- MgRuPdIn (F-43m): HSE06 formation energy -0.45 eV per atom
- Be2SnSiAs4 (I-4), +1.6% biaxial strain in the (110) plane, other dimensions held: r2SCAN lowest optical phonon at the zone centre (negative if imaginary) 102.3 cm⁻¹
- Si4GePt3 (R3, rhombohedral): MACE-MPA-0 (machine-learned potential) volume 17.0 Å³ per atom
- Mg2RuAl (P63/mmc): vdW-DF2 formation energy -0.34 eV per atom
- W4Se3S3Te2 (P1): HISS (remark: doubtful: it includes the strain energy of another functional's geometry) energy of mixing from W2S3Te and W2Se3Te in the Cm structure 12.03 meV/atom
- RhZrTi4 (P4/mmm, tetragonal), on the lattice of Hf4ZrRh: HISS density of states within about 0.2 eV of the Fermi level 0.716 states/eV per atom
- LiCoNiGe (F-43m): r2SCAN density of states within about 0.4 eV of the Fermi level 0.511 states/eV per atom, highest zone-centre vibration of the computed cell 486.0 cm⁻¹, energy of mixing from LiCo2Ge and LiNi2Ge in the Fm-3m structure -1.250 meV/atom
- Al3CuAs2Se2 (P-4m2, tetragonal): PBEsol (remark: doubtful) mean electronic relative permittivity 8.994, long-wavelength refractive index (mean over directions) 2.999
- beta1-Cu3Al (Fm-3m), +1.5% uniaxial strain along [111]: PBEsol density of states within about 0.2 eV of the Fermi level 0.267 states/eV per atom, mean Fermi velocity 11.69 10⁵ m/s, energy relative to the unstrained cell 2.235 meV/atom, uniaxial stress, positive in tension 3.967 GPa
- Na3IF2 (P-3m1, trigonal): PBEsol mean electron effective mass 0.44 electron masses
- Ca3SiO (Imma, orthorhombic), on the lattice of Sr3SiO: HSE06 calculated band gap 0.90 eV [experimental value: unstrained Ca3SiO (Imma): band gap = 0.87 eV (powder, diffuse reflectance)]
- IrTiGe (P-6m2, hexagonal), +1.5% uniaxial strain along [0001]: optB88-vdW volume 15.5 Å³ per atom
- SnSi2Ge3 (P3m1, trigonal), -0.5% biaxial strain in the (0001) plane: r2SCAN density of states within about 0.2 eV of the Fermi level 0.032 states/eV per atom, energy relative to the unstrained cell 0.719 meV/atom, mean in-plane stress, positive in tension -0.858 GPa
- CdLi2SiS2Te2 (Fmm2, orthorhombic): PBEsol (remark: doubtful) hole mass (harmonic mean over directions) 0.594 m_e
- NiSrSi (P4/nmm, tetragonal): HSE06 formation energy -0.47 eV per atom
- Mo4GeSn3 (P-43m): r2SCAN lowest optical phonon at the zone centre (negative if imaginary) -38.16 cm⁻¹